First-principles data

[HSE06 hybrid DFT] Sr3HfTiMnO9 (space group P3m1, No. 156), keeping the Ba3HfTiMnO9 lattice: theoretical band gap = 2.97 eV
[DFT (PBEsol)] RuPd2NiSi4 (space group Pm, No. 6): density of states within about 0.2 eV of the Fermi level = 0.232 states/eV per atom
[PET-OMAD-S (machine-learned potential)] BaRu2Ge2 (space group Fddd), -1.5% biaxial strain in the (010) plane: volume = 20.6 Å³ per atom
[PBEsol+DMFT] Nb6CuP2 (space group P-62m, No. 189), keeping the Zr6CuP2 lattice: largest lasting moment of a d shell in the paramagnet = 0.205 μB, largest instantaneous moment of a d shell = 1.772 μB, mass enhancement of the quasiparticles = 1.150
[DFT (PBEsol)] L12 Ni3Al, uniaxially strained by -0.8% along [111]: density of states within about 0.2 eV of the Fermi level = 0.897 states/eV per atom, mean Fermi velocity = 2.377 10⁵ m/s, spin polarisation near the Fermi level = -37.01 %, largest spin moment on one atom = 0.252 μB, energy relative to the unstrained cell = 0.783 meV/atom, uniaxial stress, positive in tension = -2.882 GPa [lab value: unstrained Ni3Al (cubic Cu3Au type (L1_2), Pm-3m): ordered moment 0.075 μB (for Ni, magnetisation)]
[DFT (PBEsol)] Sc3Fe2Co6Ni (space group R-3m, No. 166): volume = 12.8 Å³ per atom
[r2SCAN meta-GGA] WBO4 (space group I-4, No. 82): reflectance at 589 nm = 7.586 %, refractive index at 589 nm = 1.753, extinction coefficient at 589 nm = 0.094, refractive index at 193 nm = 1.656, extinction coefficient at 193 nm = 0.932
[HSE06+D3] PNS2Cl6 (space group Immm): density = 2.142 g/cm³, mean distance to the nearest neighbour = 1.940 Å, lattice constant a = 6.974 Å, lattice constant b = 7.720 Å, lattice constant c = 9.267 Å, mean distance from the P site to its 6 nearest neighbours = 2.140 Å
[GW (G0W0@r2SCAN)] ZnTe (space group P6_422, No. 181), (11-20) in-plane biaxial strain of -3.6%: theoretical band gap = 1.31 eV [lab value: unstrained ZnTe (F-43m): band gap 2.2 eV (approximate)]
[DFT (PBEsol)] stannite Cu2HgSnSe4 (space group I-42m, No. 121), +2% biaxial strain in (001), no Poisson relaxation: reflectance at 589 nm = 30.98 %, refractive index at 589 nm = 2.892, extinction coefficient at 589 nm = 1.270, refractive index at 193 nm = 1.788, extinction coefficient at 193 nm = 1.989
[DFT-LDA] ScPS4 (space group P-1, No. 2), (001) in-plane biaxial strain of -0.75%: mean electron mass = 0.96 electron masses
[DFT (PBEsol)] HgSnAs2 (space group Fdd2, No. 43): volume = 28.2 Å³ per atom
[PBEsol+DMFT] Hf2PdSi2 (space group C2/m): theoretical band gap = 0.00 eV
[PBEsol+DMFT] Nb2Co (space group P-3m1, No. 164), (0001) in-plane biaxial strain of -2%: largest lasting moment of a d shell in the paramagnet = 0.621 μB, largest instantaneous moment of a d shell = 1.747 μB, mass enhancement of the quasiparticles = 1.758
[MACE-MPA-0 (machine-learned potential)] TiNbCo4 (space group F-43m, No. 216): lowest optical phonon at the zone centre (negative if imaginary) = 69.99 cm⁻¹
[r2SCAN meta-GGA] Y6Te2S (space group C2/m, No. 12) (remark: doubtful: the cell's symmetry or starting geometry may have kept it from a lower structure): density = 4.981 g/cm³, mean distance to the nearest neighbour = 2.912 Å, lattice constant a = 15.08 Å, lattice constant b = 3.956 Å, lattice constant c = 9.545 Å, β of the conventional cell = 106.0 °
[SG4] ZrHf2Al4 (space group I4/mmm): reflectance at 589 nm = 50.39 %, refractive index at 589 nm = 3.382, extinction coefficient at 589 nm = 2.840, refractive index at 193 nm = 1.447, extinction coefficient at 193 nm = 2.656
[r2SCAN+SOC] HfNbZrS6 (space group R3, No. 146): theoretical band gap = 0.00 eV
[HSE06 hybrid DFT] MgLa2O4 (space group Cmce): theoretical band gap = 4.89 eV
[DFT (PBEsol)] CaAg2 (space group Imma, No. 74), (001) in-plane biaxial strain of +1%: energy relative to the unstrained cell = 0.832 meV/atom, mean in-plane stress, positive in tension = 0.612 GPa
[HSE12] CaCd2S3 (space group C2/m, No. 12): theoretical smallest direct gap = 3.061 eV, hole mass (harmonic mean over directions) = 0.483 m_e, shear modulus (Hill average) = 34.61 GPa, Young's modulus (Hill average) = 89.83 GPa, Poisson's ratio (Hill average) = 0.298, longitudinal speed of sound in a polycrystal = 5.041 km/s
[PET-OMat-S (machine-learned potential)] Ru4Pt3 (space group I4/mmm) (remark: without LO-TO splitting): top optical phonon = 241 cm⁻¹
[SOGGA] Ca2Ag2PbSn3 (space group Cm, No. 8), at p = 0.5 GPa: density of states within about 0.2 eV of the Fermi level = 0.345 states/eV per atom
[r2SCAN meta-GGA] Sr2Zn4Ga3Sn (space group P-4m2, No. 115): volume = 21.2 Å³ per atom